Benchmark for C18H20Cl6N2Si2 (P-1)

Volume
- calculated, r²SCAN+rVV10: 11.95 Å³/atom
- lab: 12.98 Å³/atom (273 K, diffraction)